Simulation summary

We ran HSE06 hybrid DFT on WSb2O6 [Aea2] and found that its calculated lowest direct bandgap is 2.69 eV, its calculated band gap including spin-orbit coupling is 2.63 eV and its calculated direct band gap with SOC is 2.68 eV. As measured, WSb2O6 (P-1) has a band gap of 2.38 eV (nanostructure, UV-vis absorption edge of a suspension).
We ran HSE06 hybrid DFT on K2NaGaO3 [Cmme] and found that its calculated lowest direct bandgap is 4.36 eV and its calculated band gap including spin-orbit coupling is 4.34 eV.
When AgFeF5 [C2/c] is calculated with HSE06 hybrid DFT, the calculated lowest direct bandgap is 2.85 eV.
When NaHgAlCl6 [C2] is calculated with HSE06 hybrid DFT, the calculated lowest direct bandgap is 5.03 eV, the calculated band gap including spin-orbit coupling is 4.84 eV and the calculated direct band gap with SOC is 5.02 eV.
We ran HSE06 hybrid DFT on LaMgCuP2 [P3m1] and found that its calculated lowest direct bandgap is 1.82 eV and its calculated band gap including spin-orbit coupling is 1.03 eV.
We ran HSE06 hybrid DFT on LiTiO(AsO4) [Pnma] and found that its calculated lowest direct bandgap is 5.36 eV and its calculated band gap including spin-orbit coupling is 5.20 eV.
We ran HSE06 hybrid DFT on CsK3Au2H6 [P-3m1] and found that its calculated lowest direct bandgap is 2.27 eV, its calculated band gap including spin-orbit coupling is 2.27 eV and its calculated direct band gap with SOC is 2.27 eV.
When RaAgAmS3 [C2/m] is calculated with HSE06 hybrid DFT, the calculated lowest direct bandgap is 1.44 eV.
We ran HSE06 hybrid DFT on K2ThCl6 [P21/c] and found that its calculated lowest direct bandgap is 6.60 eV, its calculated band gap including spin-orbit coupling is 6.55 eV and its calculated direct band gap with SOC is 6.57 eV.
When Na3Fe(SO4)3 [R-3] is calculated with HSE06 hybrid DFT, the calculated lowest direct bandgap is 3.52 eV.
When AuRhSe2 [R-3m] is calculated with HSE06 hybrid DFT, the calculated lowest direct bandgap is 1.98 eV, the calculated band gap including spin-orbit coupling is 0.61 eV and the calculated direct band gap with SOC is 1.89 eV.
When Pb6B10O21 [P-1] is calculated with HSE06 hybrid DFT, the calculated lowest direct bandgap is 4.81 eV, the calculated band gap including spin-orbit coupling is 4.14 eV and the calculated direct band gap with SOC is 4.59 eV.